DFT results

1. GeSi5N8 [R-3m], neutral Si vacancy (6-fold site), 28-atom cell: LDA calculated widest DOS gap near the Fermi level E_F 1.586 eV, calculated energy gap between occupied and unoccupied states 0.000 eV
2. GaAl3N4 [P-43m], substitutional selenium impurity at the nitrogen site, 1 in every 16 substituted: r²SCAN calculated widest DOS gap near the Fermi level E_F 2.367 eV, calculated energy gap between occupied and unoccupied states 0.000 eV [measured: Al0.75Ga0.25N (alloy, wurtzite, P63mc): band gap 5.25 eV (film, 300 K, deep-UV photoluminescence)]
3. In4TeSe2S [P3m1], substitutional aluminum impurity at the indium site (site 1 of 4), 1 in every 16 substituted: PBE0@PBE calculated widest DOS gap near the Fermi level E_F 1.559 eV, calculated energy gap between occupied and unoccupied states 1.559 eV
4. gallia (Ga2O3) [P-1], neutral oxygen monovacancy (site 2 of 3), 30-atom supercell: HSE06@PBE calculated widest DOS gap near the Fermi level E_F 2.598 eV, calculated energy gap between occupied and unoccupied states 2.598 eV [measured: undoped Ga2O3 (C2/m): band gap 4.8 eV]
5. Sc2AlN3 [P21/m], Ga substituting for Al, 1 in 4: LDA calculated widest DOS gap near the Fermi level E_F 0.325 eV, calculated energy gap between occupied and unoccupied states 0.325 eV
6. GeSi3O8 [Immm], neutral Ge-on-Si antisite (site 2 of 2), 48-atom cell: RPBE calculated widest DOS gap near the Fermi level E_F 3.687 eV, calculated energy gap between occupied and unoccupied states 3.687 eV
7. CuPt-ordered Ga2PAs, substitutional germanium impurity at the gallium site (next to 3 As and 1 P), 1 in every 14 substituted: PBE calculated widest DOS gap near the Fermi level E_F 0.545 eV, calculated energy gap between occupied and unoccupied states 0.000 eV [measured: undoped Ga2PAs (alloy, F-43m): band gap 2.0 eV (300 K)]
8. In3AlGa2N6 [P31m], neutral nitrogen monovacancy (next to 1 Ga and 3 In), 36-atom supercell: LDA calculated widest DOS gap near the Fermi level E_F 1.477 eV, calculated energy gap between occupied and unoccupied states 0.000 eV
9. Cd4ZnSe5 [I-4m2]: HSE06 calculated widest DOS gap near the Fermi level E_F 1.616 eV, calculated energy gap between occupied and unoccupied states 1.616 eV
10. zinc monoxide (ZnO), neutral oxygen self-interstitial, 36-atom supercell: HSE06@PBE calculated widest DOS gap near the Fermi level E_F 2.274 eV, calculated energy gap between occupied and unoccupied states 2.274 eV [measured: undoped ZnO (wurtzite, P63mc): band gap 3.37 eV (bulk)]
11. titanium orthosilicate (TiSiO4) [Cmmm], neutral antisite titanium on the silicon sublattice, 24-atom supercell: r²SCAN calculated widest DOS gap near the Fermi level E_F 1.803 eV, calculated energy gap between occupied and unoccupied states 1.803 eV
12. Sn3GeO8 [R-3], neutral O vacancy (next to 1 Ge and 2 Sn), 24-atom cell: HSE06@PBE calculated widest DOS gap near the Fermi level E_F 1.949 eV, calculated energy gap between occupied and unoccupied states 1.949 eV
13. GeYSbTe4, neutral antimony monovacancy in a sheet, 28-atom supercell: rVV10 (remark: doubtful: the moment doesn't fit the electron count, so bands are partly filled on this k-mesh) calculated widest DOS gap near the Fermi level E_F 0.745 eV, calculated energy gap between occupied and unoccupied states 0.000 eV
14. GaAl3O6 [R3], substitutional silicon impurity at the gallium site, 1 in every 4 substituted: PBE calculated widest DOS gap near the Fermi level E_F 4.675 eV, calculated energy gap between occupied and unoccupied states 0.000 eV [measured: GaAl3O6 (alloy, R-3c): band gap 7.88 eV (film, XPS energy-loss onset)]
15. Sc2InAl3N6 [Amm2]: HSE06 calculated widest DOS gap near the Fermi level E_F 1.751 eV, calculated energy gap between occupied and unoccupied states 1.751 eV
16. galena (lead sulphide) [Fm-3m], substitutional selenium impurity at the sulfur site, 1 in every 16 substituted: PBEsol calculated widest DOS gap near the Fermi level E_F 0.421 eV, calculated energy gap between occupied and unoccupied states 0.421 eV [measured: undoped PbS (cubic, Fm-3m): band gap 0.41 eV (298 K)]